Ga4Al2As5P (No. 1)
functional: MS2
remark: doubtful: it includes the strain energy of another functional's geometry
energy of mixing from Ga2AlP3 and Ga2AlAs3 in the Cc structure: 4.257 meV/atom

PtAu(11-20) slab (No. 187), thickness t = 5.6 Å
functional: EAM (force field)
surface energy: 0.82 J/m2

magnesium scandium sulfide (MgSc2S4) (No. 227)
functional: DFT (PBEsol)
electron effective mass: 0.51 m_e

SrMn2P2 (No. 164)
functional: DFT-LDA
density of states within about 0.2 eV of the Fermi level: 0.769 states/eV per atom
spin polarisation near the Fermi level: 1.28 %
largest spin moment on one atom: 1.503 μB

HfSSe (No. 8), neutral hafnium vacancy defect (VHf) (next to 3 S and 3 Se), supercell of 27 atoms
functional: rVV10
computed widest gap near the Fermi level: 1.049 eV
computed gap between filled and empty levels: 1.049 eV

CdZn2Te3(11-20) slab (No. 156), thickness t = 8.7 Å
functional: PBE+D3
computed band gap: 1.80 eV

Al2GaBNP3 (No. 38), neutral native boron interstitial (B_i), supercell of 32 atoms
functional: DFT (PBEsol)
computed gap between filled and empty levels: 0.000 eV

Ge2SiN4(010) slab (No. 11), thickness t = 7.5 Å
functional: DFT-LDA
electron affinity: 5.18 eV

ordered W0.5Mo0.5S2 (No. 187), vanadium on the tungsten site, substitution level 1/4
functional: vdW-DF-C09
computed gap between filled and empty levels: 0.000 eV

bct indium metal
functional: AM05
density of states within about 0.4 eV of the Fermi level: 0.425 states/eV per atom
Drude plasma energy (mean over directions): 10.84 eV
Drude plasma energy (in the basal plane): 10.97 eV
Drude plasma energy (along c): 10.57 eV
resistivity times mean free path, ρλ (mean over directions): 6.765 10⁻¹⁶ Ω m²
resistivity times mean free path, ρλ (in the basal plane): 6.583 10⁻¹⁶ Ω m²
expt.: plasma energy 10.9 eV (unrestricted Drude plus two-Lorentz fit)

ordered PdTe0.5Se1.5 (No. 4), neutral selenium vacancy defect (VSe) (site 2 of 3), vs. pure elements, 24 atoms/cell
functional: PET-OMat-S (machine-learned potential)
formation energy: 1.63 eV

stannic selenide (SnSe2) (No. 122), (110) surface, thickness t = 8.2 Å
functional: HSE06@PBE
computed band gap: 2.01 eV
expt.: bulk SnSe2 (P-3m1): band gap 1.2 eV (300 K, optical absorption)

CdMnTe2(10-10) slab (No. 164), thickness t = 7.3 Å
functional: DFT (PBEsol)
remark: not the ground state
magnetic moment: 1.21 μB/atom

ordered InP0.25As0.75 (No. 6)
functional: DFT (PBEsol)
bulk modulus: 58 GPa

In2AlSb3(11-20) slab (No. 156), thickness t = 6.7 Å
functional: HSEsol
electron affinity: 4.61 eV

tetragonal barium tin tetrafluoride, 2D slab, 2L
functional: rev-vdW-DF2
cleavage energy: 0.23 J/m2

ScAgGe (No. 157), gallium on the germanium site (GaGe) (next to 6 Ag and 3 Sc), substitution level 1/18
functional: DFT (PBEsol)
density of states within about 0.4 eV of the Fermi level: 0.270 states/eV per atom

TaNbCS (Imm2), (010) surface, 7.9 Å film
functional: DFT (PBEsol)
mean distance to the nearest neighbour: 2.251 Å
distance between the film's outermost nuclei: 6.459 Å
shortest distance between two atoms: 2.093 Å

ordered Sn0.5Ge0.5 (No. 186), neutral tin on the germanium site (SnGe), 36-atom supercell, Ge-rich conditions
functional: vdW-DF-cx
remark: doubtful: it includes the strain energy of another functional's geometry
formation energy: 0.15 eV

stishovite (SiO2) (P42/mnm), (110) surface, 5.9 Å film
functional: DFT (PBE)
ionization potential: 8.12 eV
expt.: SiO2 (amorphous): ionisation energy 9.4 eV

In3AlGaN2As3(010) slab (No. 8), thickness t = 5.8 Å
functional: DFT (PBE)
mean distance to the nearest neighbour: 2.169 Å
distance between the film's outermost nuclei: 4.928 Å
shortest distance between two atoms: 1.808 Å

YAgSe2(11-20) slab (No. 156), thickness t = 8.3 Å
functional: PET-OMAD-S+D3(BJ) (machine-learned potential)
surface energy: 0.83 J/m2

ordered Ge1.5Si1.5N4 (No. 174), carbon on the nitrogen site (CN) (next to 1 Ge and 2 Si), substitution level 1/24
functional: HSE06@PBE
remark: doubtful
computed widest gap near the Fermi level: 2.139 eV

Sc2Bi2As3I3 (No. 12), 2D slab, 1 ML
functional: PBE+D3(BJ)
computed band gap: 0.00 eV

ordered LiGa0.5Al0.5O2 (No. 12)
functional: DFT (PBE)
remark: doubtful
hole mass (harmonic mean over directions): 1.181 m_e

Cu4CdZnSn2S8 (P-42m), V substituting for Sn (site 2 of 2), 1 in 4
functional: DFT (PBEsol)
lattice constant a: 5.429 Å
lattice constant c: 10.71 Å
mean distance from the doped site to its 4 nearest neighbours: 2.249 Å
change in volume per atom: -2.069 %

L10 AuCu(110) slab, thickness t = 6.1 Å
functional: EAM (force field)
surface energy: 1.41 J/m2

Ag3Pd (No. 221)
functional: DFT (PBE)
remark: doubtful: it includes the strain energy of another functional's geometry
energy of mixing from Ag and Pd in the Fm-3m structure: -55.22 meV/atom

ordered W0.75Mo0.25N (No. 8), boron on the nitrogen site (BN) (next to 6 W), substitution level 1/12
functional: r²SCAN+rVV10
remark: doubtful: it includes the strain energy of another functional's geometry
substitution energy: -1.19 eV

ordered Sr0.75Ca0.25Mg2 (No. 156)
functional: DFT (PBE)
remark: doubtful: it includes the strain energy of another functional's geometry
formation energy: -0.14 eV/atom

CdHfCl6 (R3)
functional: DFT-LDA
electron effective mass: 1.21 m_e

Sr3SnHfTiO9 (Amm2)
functional: DFT (PBEsol)
volume: 13.0 Å³/atom